Simulation summary

Q: What does DFT (LDA) give for the (100) surface of GaNbO4 (C2/m) (6.0 Å film)?
A: The calculated band-gap energy is 3.55 eV.

Task: estimate the PBE+D3(BJ) result for monoclinic SnMoS4 (No. 11).
Answer: calculated band-gap energy 0.00 eV

Task: estimate the hybrid DFT (HSE06) result for triclinic SnGeSi8C10 (No. 1).
Answer: calculated band-gap energy 2.17 eV

Task: estimate the DFT (PBEsol) result for the (100) surface of HfNbNO3 (P21) (5.0 Å film).
Answer: calculated band-gap energy 2.30 eV

Q: What does DFT (r2SCAN) give for monoclinic Hf2ZrTiN4(010) surface (No. 12) (6.3 Å thick)?
A: The calculated band-gap energy is 0.00 eV.

Q: What does DFT (LDA) give for a sheet of 3R-MoS2 (R3m) (1 layer)?
A: The calculated band-gap energy is 1.77 eV.

Experimentally, bulk Y2O3 (Ia-3) has a band gap of 5.8 eV.
Q: What does HSE06@PBE give for the (0001) surface of Y2O3 (R-3c) (7.6 Å film)?
A: The calculated band-gap energy is 4.13 eV.

When bulk ZrNi (CrB type, Cmcm) is measured, the band gap is 0 eV (a metal, no gap).
Q: What does DFT (r2SCAN) give for the (001) surface of B33 ZrNi (Cmcm) (6.0 Å film)?
A: The calculated band-gap energy is 0.00 eV.

Q: What does DFT (PBEsol) give for cubic KInGa2 (No. 225)?
A: The calculated band-gap energy is 0.00 eV.

Experimentally, bulk GeS0.5Se0.5 (alloy, Pnma) has a band gap of 1.38 eV (polarised absorption and photoreflectance).
Task: estimate the PBE0@PBE result for an atomically thin sheet of monoclinic ordered GeS0.5Se0.5 (No. 11) (thickness 1 layer).
Answer: calculated band-gap energy 2.31 eV

Experiment gives bulk Te (P3121) a band gap of 0.34 eV (298 K).
Task: estimate the hybrid DFT (HSE06) result for trigonal tellurium(0001) surface (No. 152) (13.9 Å thick).
Answer: calculated band-gap energy 0.00 eV

Measurements on Mg0.5Zn0.5O (alloy, P63mc) find a band gap of 4.5 eV (film).
Task: estimate the PBEsol+D3(BJ) result for tetragonal ordered Mg0.5Zn0.5O (No. 123).
Answer: calculated band-gap energy 1.77 eV

Task: estimate the DFT (PBEsol) result for trigonal MgBe2As2(11-20) surface (No. 164) (15.1 Å thick).
Answer: calculated band-gap energy 0.60 eV

Task: estimate the rev-vdW-DF2 result for orthorhombic ordered SnS0.5Se0.5 (No. 26).
Answer: calculated band-gap energy 0.61 eV

Experimentally, bulk Sb2Se1.5Te1.5 (alloy) has an optical gap of 0.09 eV (optical properties).
Q: What does r²SCAN+rVV10 give for triclinic ordered Sb2Se1.5Te1.5(110) surface (No. 2) (14.0 Å thick)?
A: The calculated band-gap energy is 0.48 eV.

Q: What does DFT (PBEsol) give for In4Sb3As (P-43m)?
A: The calculated band-gap energy is 0.00 eV.

Q: What does DFT (LDA) give for tetragonal ordered Sc0.5In0.5N (No. 141)?
A: The calculated band-gap energy is 1.50 eV.

Task: estimate the PBE+D3(BJ) result for monoclinic GeSi2N4 (No. 6).
Answer: calculated band-gap energy 3.93 eV

Q: What does DFT (PBE) give for trigonal HfMoCN (No. 156)?
A: The calculated band-gap energy is 0.00 eV.

In the lab, bulk GaP0.5As0.5 (alloy, F-43m) shows a band gap of 2.0 eV (300 K).
Q: What does DFT (PBE) give for CuPt-ordered GaP0.5As0.5(11-20) surface (6.0 Å thick)?
A: The calculated band-gap energy is 0.41 eV.

Task: estimate the DFT (LDA) result for cubic B4AsN3 (No. 215).
Answer: calculated band-gap energy 0.78 eV

Measurements on bulk Si (4H, P63/mmc) find an optical gap of 1.2 eV (single crystal).
Task: estimate the HSE06@PBE result for hexagonal diamond silicon(0001) surface (H-terminated 9.5 Å slab).
Answer: calculated band-gap energy 1.49 eV

When bulk SiC (3C, F-43m) is measured, the band gap is 2.2 eV (bulk).
Q: What does HSE06@PBE give for 3C-silicon carbide(110) surface (H-terminated 4.6 Å slab)?
A: The calculated band-gap energy is 3.70 eV.

Q: What does DFT (r2SCAN) give for monoclinic In4GaAs2Sb3(010) surface (No. 8) (4.4 Å thick)?
A: The calculated band-gap energy is 1.47 eV.